Pb4MgTeSe4 (space group I4/m)
functional: PET-OMAD-S (machine-learned potential)
incompressibility: 45 GPa

In3B2P4Sb (space group R3m)
functional: PET-OMat-S (machine-learned potential)
lowest zone-center optical phonon frequency (negative if imaginary): 15.83 cm-1

trigonal NbMoSe3Te (space group P3m1, no. 156), -3% (0001) biaxial strain, out-of-plane dimension fixed
functional: r2SCAN+D3(BJ)
lowest zone-center optical phonon frequency (negative if imaginary): 27.34 cm-1

orthorhombic Cu2MnSiSe4 (space group Fmm2, no. 42)
functional: OFR2
magnetic moment per atom: 0.00 Bohr magnetons per atom

tetragonal ordered Hf0.5Ti0.5O2 (space group I4_1md, no. 109)
functional: PET-OMat-S+D3(BJ) (machine-learned potential)
lowest zone-center optical phonon frequency (negative if imaginary): 65.53 cm-1

monoclinic ordered Sn0.25Si0.375Ge0.375 (space group Pm, no. 6)
functional: GFN1-xTB (tight binding)
volume per atom: 25.1 Å³/atom

AgCuMnSiTe4 (space group I-4)
functional: HSEsol
magnetic moment per atom: 0.62 Bohr magnetons per atom

Ag2ScGaSe4 (space group I-4)
functional: PET-MAD-S 1.6 (machine-learned potential)
enthalpy of formation: -0.83 eV atom⁻¹

orthorhombic ordered Cd0.5Mg0.5S0.75Se0.25 (space group Amm2, no. 38)
functional: DFT (r2SCAN)
lowest zone-center optical phonon frequency (negative if imaginary): 40.96 cm-1
directionally averaged lattice thermal conductivity κL at 300 K: 8.471 W/m-K
directionally averaged lattice thermal conductivity at 300 K without isotope scattering: 8.768 W/m-K

hexagonal VMoSe2Te2 (space group P-6m2, no. 187)
functional: hybrid DFT (HSE06)
remark: doubtful: it includes the strain energy of another functional's geometry
enthalpy of formation: -0.53 eV atom⁻¹

tetragonal CuPt4 (space group I4/m, no. 87), +1.6% (001) biaxial strain, out-of-plane dimension fixed
functional: MEAM (force field)
lowest zone-center optical phonon frequency (negative if imaginary): 91.98 cm-1

zinc blende aluminum phosphide (space group F-43m, no. 216), -3% biaxial strain parallel to (111)
functional: WC
volume per atom: 19.7 Å³/atom

Sn8S3SeTe4 (space group R-3m), on the lattice of Pb8S3SeTe4
functional: DFT (r2SCAN)
mean NN distance: 3.086 Å
mean Sn-site bond distance (CN = 6): 3.141 Å

cubic Sr2ScRuO6 (space group Fm-3m, no. 225)
functional: DFT (r2SCAN)
remark: not the ground state
magnetic moment per atom: 0.30 Bohr magnetons per atom

tetragonal ordered InP0.4Sb0.6 (space group I-4m2, no. 119)
functional: DFT-PBEsol
lowest zone-center optical phonon frequency (negative if imaginary): 32.23 cm-1
directionally averaged lattice thermal conductivity κL at 300 K: 7.804 W/m-K
κL perpendicular to c at 300 K: 8.931 W/m-K
directionally averaged lattice thermal conductivity at 300 K without isotope scattering: 7.830 W/m-K

Mg2Y6Ga3Si (space group I4mm), -0.8% biaxial strain in the (001) plane
functional: MACE-MPA-0 (machine-learned potential)
strain energy: 0.403 meV atom⁻¹
⟨σ∥⟩ (tension positive): -0.316 GPa

cubic Cu3Sn (space group Pm-3m, no. 221)
functional: DFT-PBEsol
lowest zone-center optical phonon frequency (negative if imaginary): 110.3 cm-1

tetragonal Rb2NbF4 (space group I4/mmm, no. 139)
functional: DFT (r2SCAN)
lowest zone-center optical phonon frequency (negative if imaginary): 22.36 cm-1

tetragonal ordered HgS0.5Se0.25Te0.25 (space group I-4, no. 82)
functional: DFT (r2SCAN)
lowest zone-center optical phonon frequency (negative if imaginary): 15.67 cm-1

orthorhombic CdScInO4 (space group Imma, no. 74)
functional: DFT (r2SCAN)
static k value: 12.7

hexagonal TiAg3 (space group P6_3/mmc, no. 194), -2% biaxial strain parallel to (0001)
functional: PBEsol+SOC
DOS near EF (about ±0.2 eV): 1.077 states/eV per atom
largest on-site spin moment: 0.592 Bohr magnetons
largest absolute orbital contribution to an atom's magnetic moment: 0.014 Bohr magnetons

double perovskite barium magnesium tungstate (space group Fm-3m, no. 225)
functional: DFT (LDA)
volume per atom: 12.8 Å³/atom
experiment: volume 13.32 Å³/atom (diffraction)

orthorhombic ordered Ta0.5Nb0.5Mo4 (space group Cmmm, no. 65)
functional: PET-OMat-S (machine-learned potential)
incompressibility: 237 GPa

CrB-type zirconium monosilicide, +3% (010) biaxial strain, out-of-plane dimension fixed
functional: MACE-MPA-0 (machine-learned potential)
lowest zone-center optical phonon frequency (negative if imaginary): 112.8 cm-1

tetragonal RuNi2Si3 (space group P4/mmm, no. 123)
functional: AM05
DOS near EF (about ±0.2 eV): 0.281 states/eV per atom

CdI2-type silicon disulfide (space group P-3m1, no. 164), under +2.4% shear between [11-20] and [0001]
functional: rev-vdW-DF2
strain energy: 0.340 meV atom⁻¹
shear stress: 0.246 GPa

cubic SrCaZnGa (space group F-43m, no. 216)
functional: DFT (r2SCAN)
volume per atom: 26.8 Å³/atom

orthorhombic BeCd3Se2Te2 (space group Cmm2, no. 35)
functional: mTASK
electron band mass: 0.18 m_0

trigonal LaTiNi2Ge2 (space group P-3m1, no. 164)
functional: DFT (LDA)
DOS near EF (about ±0.2 eV): 0.632 states/eV per atom

tetragonal ordered Sc0.25In0.25Al0.5N (space group P-4m2, no. 115), P = 10 GPa
functional: hybrid DFT (HSE06)
theoretical electronic band gap: 3.35 eV

MgZn4S4Se (space group R3m), +1% biaxial strain in the (0001) plane
functional: SOGGA
volume per atom: 20.6 Å³/atom

L12 Au3Cu, +1% biaxial strain parallel to (110)
functional: EAM (force field)
lowest zone-center optical phonon frequency (negative if imaginary): 76.16 cm-1